yttrium fluoride (YF3) (Fm-3m), same cell size and shape as BiF3 by PBE → calculated E_gap 5.3 eV
InAgTe2 (P-421m), +4.5% biaxial strain in the (100) plane, other dimensions held by vdW-DF-cx → calculated E_gap 0.0 eV [experiment: unstrained InAgTe2 (I-42d): band gap 0.99 eV (300 K, indirect, absorption)]
HfPtS4 (P2/m), +3% biaxial strain in the (100) plane, other dimensions held by r2SCAN+D3(BJ) → calculated E_gap 0.9 eV
Ba2CaTeO6 (I4/m) by HSE06@PBE → calculated E_gap 4.8 eV
2H-SiC (P63mc), +1% biaxial strain in the (0001) plane, other dimensions held by GW (G0W0 from LDA) → calculated E_gap 3.3 eV [experiment: unstrained SiC (2H, P63mc): band gap 3.33 eV]
tetragonal barium titanate (P4mm), +1% equibiaxial strain in (001), other strain components zero by LDA → calculated E_gap 1.7 eV [experiment: BaTiO3 (P4mm): band gap 3.2 eV (undoped)]
Re6InGeC2 (P4/mmm) by PBEsol → calculated E_gap 0.0 eV
diopside (calcium magnesium metasilicate) by LAK → calculated E_gap 6.4 eV
ordered Sc0.5Ga0.5N (R-3m), same cell size and shape as ScInN2 by HSE06 → calculated E_gap 2.6 eV
tetragonal strontium stannate, uniaxial [001] strain of +2.25% by HSE06@PBE → calculated E_gap 3.4 eV [experiment: unstrained SrSnO3 (Pnma): optical gap 4.1 eV (roughly, an indirect gap, at an unstated temperature)]
Sc4InAlN6 (C2/m), uniaxial [001] strain of +2% by PBE0 → calculated E_gap 2.7 eV
Ba2TiNbO6 (P4/mmm), at p = 10 GPa by AM05 → calculated E_gap 0.0 eV